DFT results

According to SevenNet-0 (machine-learned potential), Gd3KNa2S6 (gadolinium potassium sodium sulfide) (space group No. 12) (remark: without LO-TO splitting) has a highest phonon wavenumber at q = 0 (without LO–TO splitting) of 263 cm^-1.

According to r²SCAN, K2SiH6 (space group Fm-3m) has a ΔHf of -0.3 eV per atom.

According to MACE-MPA-0 (machine-learned potential), Sr2MgN6C6O6 (space group No. 148) has a stiffness matrix element C44 of 13.48 GPa, a VRH Poisson's ratio of 0.298, a longitudinal sound velocity vl (polycrystalline) of 5.998 km s⁻¹, a vt (polycrystal) of 3.217 km s⁻¹ and an elastic-constant Debye temperature TD of 480.6 K.

According to HSE, GaAl3P3As (space group No. 6) has a theoretical minimum direct energy gap of 2.180 eV.

In the lab, AgInS2 (I-42d) shows a volume of 24.16 Å³/atom (diffraction). At the HISS level, chalcopyrite AgInS2 (space group No. 122) shows a volume of 24 Å3/atom.

At the HSE level, ZrWS2Te2 (space group P3m1) (at 2 GPa) shows a N(E) within ~0.2 eV of EF of 0.194 states/eV per atom.

According to HSE, InGa3P3As (space group R3m) (on the lattice of InGa3P3Sb) has a theoretical bandgap of 0.7 eV.

At the GGA-PBEsol level, In2Ga3P3Bi2 (space group R3m) shows a volume of 27 Å3/atom.

According to GGA-PBEsol, RbLiMgCl4 (rubidium lithium magnesium chloride) (space group No. 107) has a softest optical mode frequency at q = 0 (negative if unstable) of -162.4 cm^-1, a mean high-frequency relative permittivity of 2.620, a n∞ (orientational average) of 1.619 and a birefringence (ne − no) of -0.018.

At the PET-OMAD-S (machine-learned potential) level, Al2Te5 (aluminum telluride) (space group No. 87) shows a ΔHf of -0.3 eV per atom.

According to rev-vdW-DF2, InGaS2 (indium gallium sulfide) (space group No. 160) has a ΔHf of -0.6 eV per atom.

At the GGA-PBEsol level, the Ta-Nb-Au compound TaNbAu3 (space group No. 63) shows a N(E) within ~0.2 eV of EF of 0.656 states/eV per atom.